First-principles data

Crystal & Space group & System & Method & Remark & Result & experimental value \\
\hline
YAuGe & P6$_3$mc, No. 186 & - & GGA-PBE & doubtful & near-Fermi-level density of states (DOS, window half-width ≈ 0.2 eV) 0.148 states/eV per atom & - \\
H-phase Ti$_2$AlC & - & at 10 GPa & DFT-LDA & - & volume per atom 12.5 A^3/atom & - \\
3C-silicon carbide & - & +2.4% uniaxial strain along [110] & EDIP (force field) & - & volume per atom 10.5 A^3/atom & unstrained SiC (F-43m): volume 10.35 Å³/atom (diffraction) \\
ordered Zn$_{0.5}$Cd$_{0.5}$Se & P-4m2, No. 115 & - & GGA-PBEsol & - & shear sound speed (polycrystalline) 1.924 km s⁻¹; θ$_D$ from elastic constants 219.5 K & - \\
zinc-blende CdS & F-43m & - & Stillinger-Weber (force field) & - & volume per atom 24.8 A^3/atom & volume 24.81 Å³/atom (diffraction) \\
HfTi$_2$CN$_2$ & P3m1, No. 156 & - & PET-MAD-S 1.6 (machine-learned potential) & - & wavenumber of the lowest-lying optical phonon at the Brillouin zone centre (negative if imaginary) 138.1 cm-1 & - \\
NaN3 & R-3m & at 9 GPa & PET-OMat-S (machine-learned potential) & without LO-TO splitting & highest-frequency Γ mode without LO–TO splitting 2358 cm-1 & - \\
LiScS$_2$ & R-3m, No. 166 & - & HSE06 hybrid DFT & - & computed VBM–CBM gap 2.44 eV & - \\
Nb & Im-3m & - & EAM (force field) & - & volume per atom 18.1 A^3/atom & volume 17.98 Å³/atom (diffraction) \\
CdSb2O6 & P-31m & - & AM05 & doubtful & m$_h$* (harmonic average over directions) 3.211 m_0 & - \\
Ru$_3$Al & Fm-3m, No. 225 & on the lattice of Cu3Al & r2SCAN meta-GGA & - & near-Fermi-level density of states (DOS, window half-width ≈ 0.2 eV) 0.654 states/eV per atom; Fermi-surface average of v$_F$ 3.038 10⁵ m/s; spin polarisation in the vicinity of the Fermi level -14.89 %; maximum spin magnetic moment on a single atom 0.943 μ_B & - \\
rock-salt indium nitride & - & - & GGA-PBEsol & - & ν (Hill average) 0.255; polycrystalline longitudinal sound velocity 6.117 km s⁻¹; shear sound speed (polycrystalline) 3.507 km s⁻¹; θ$_D$ from elastic constants 498.9 K & InN (P63mc): Debye temperature 660 K (calorimetric, fit over narrow temperature range, heat capacity Debye fit) \\